We ran hybrid DFT (HSE06) on monoclinic Mo2Sr3O9 (C2/c, no. 15) (remark: without LO-TO splitting) and found that its top optical phonon is 898 cm⁻¹.
When cubic CdNi4Tm (F-43m, no. 216) is calculated with DFT (r2SCAN), the width of the hyperbolic range of photon energy is 0.00 eV, the chroma C* is 14, the lightness L* is 83, the redness a* is 0.00, the yellowness b* is 14 and the least plasma energy over polarisations is 3.76 eV.
We ran hybrid DFT (HSE06) on trigonal Ta2BaO6 (P-31m, no. 162) and found that its electronic permittivity is 3.50, its lowest optical vibration at Γ is 34 cm⁻¹ and its highest vibration at Γ, with the longitudinal shift is 786 cm⁻¹.
When rhombohedral IrDy6O12 (R-3, no. 148) is calculated with DFT (r2SCAN) (remark: 4f moments left out; the magnetic order is undecided), the net moment is 0.16 μB per atom.
We ran r²SCAN+rVV10 on In2Te5 (C2/m) and found that its volume is 34.7 Å³ per atom. As measured, In2Te5 (C2/c) has a volume of 35.19 Å³/atom (diffraction).
We ran DFT (r2SCAN) on monoclinic Ta3Nd2Si4(100) surface (P2_1/c, no. 14) and found that its work function is 3.90 eV.
When BaSrZrSnO6 (F-43m) is calculated with r²SCAN+rVV10, the density is 6.29 g/cm³, the energy above competing phases is 21 meV/atom and the cohesive energy is 6.18 eV/atom.
When the (170) surface of PrIrIn2 (Cmcm) is calculated with DFT (r2SCAN), the work function is 3.43 eV.